First-principles data

Q: What does r2SCAN+rVV10 give for Ni5CuAl6 [Cmmm]?
A: The density of states within about 0.4 eV of the Fermi level is 0.334 states/eV per atom.

Q: What does PBE give for the (100) facet of matlockite (PbFCl) (d_slab = 8.1 Å)?
A: The calculated smallest direct gap is 3.820 eV.
In the lab, bulk PbFCl (P4/nmm) shows a band gap of 5.2 eV (single crystal, reflection spectroscopy).

Q: What does BLYP give for the (010) surface of Ta3Mo2 [Fmmm] (4.6 Å film)?
A: The work function is 3.85 eV.

Q: What does r²SCAN give for F substituting for O (F_O) in rhombohedral BaTiO3 (1/21 substitution)?
A: The lattice constant a is 5.680 Å, the lattice constant c is 6.941 Å, the mean distance from the doped site to its 2 nearest neighbours is 2.211 Å and the change in volume per atom is -1.215 %.

Q: What does PBE0@PBE give for CdZn5O6 [Pmm2, orthorhombic]?
A: The calculated widest gap near the Fermi level is 2.696 eV and the calculated gap between filled and empty levels is 2.696 eV.

Task: estimate the PBEsol result for a (010) slab of CoFe (approx. thickness: 10 Å, orientation: {110} (parent cubic basis), substitution: Mn for outermost Fe).
Answer: work function 4.49 eV

Q: What does PBE give for a neutral Si-on-Ge antisite (next to 2 Ge and 2 Si) in SiGe [I-4m2] (under -0.8% of biaxial strain in the (001) plane, 30-atom cell, Ge-rich) (remark: doubtful: it includes the strain energy of another functional's geometry)?
A: The defect formation energy is -0.12 eV.

Task: estimate the SevenNet-0+D3(BJ) (machine-learned potential) result for the (110) facet of zircon-type HfSiO4 (d_slab = 7.0 Å).
Answer: surface energy 1.57 J/m2

Q: What does optB86b-vdW give for the (100) facet of NiPdGe2 [Pmn2_1, orthorhombic] (d_slab = 7.0 Å) (remark: doubtful: it includes the strain energy of another functional's geometry)?
A: The surface energy is 1.52 J/m2.

Task: estimate the PW91 result for the (11-20) facet of Cd2ZnTe3 [P3m1, trigonal] (d_slab = 4.5 Å).
Answer: ionization energy 5.33 eV

Task: estimate the HSE06 result for the (110) surface of ScInN2 [P4/mmm] (11.4 Å film).
Answer: ionization energy 4.17 eV

Task: estimate the PBEsol result for the (001) facet of rock-salt ZrN (d_slab = 6.8 Å).
Answer: surface energy 1.61 J/m2

Task: estimate the PBEsol result for the (10-10) facet of CoAgSb2 [P-3m1, trigonal] (d_slab = 10.4 Å).
Answer: calculated band gap 0.00 eV

Task: estimate the SevenNet-0+D3(BJ) (machine-learned potential) result for a neutral vacancy on the As sublattice (V_As) in cubic BAs [F-43m, cubic] (supercell of 54 atoms, under boron-rich conditions).
Answer: defect formation energy 4.44 eV

Q: What does LDA give for a neutral vacancy on the Si sublattice (V_Si) (site 7 of 8) in SnSi4 [Cm, monoclinic] (supercell of 30 atoms, under silicon-rich conditions) (remark: doubtful: it includes the strain energy of another functional's geometry)?
A: The defect formation energy is 2.32 eV.

Task: estimate the r²SCAN result for CrTaN2 [Cm, monoclinic] (remark: not the ground state).
Answer: net moment 0.73 μB/atom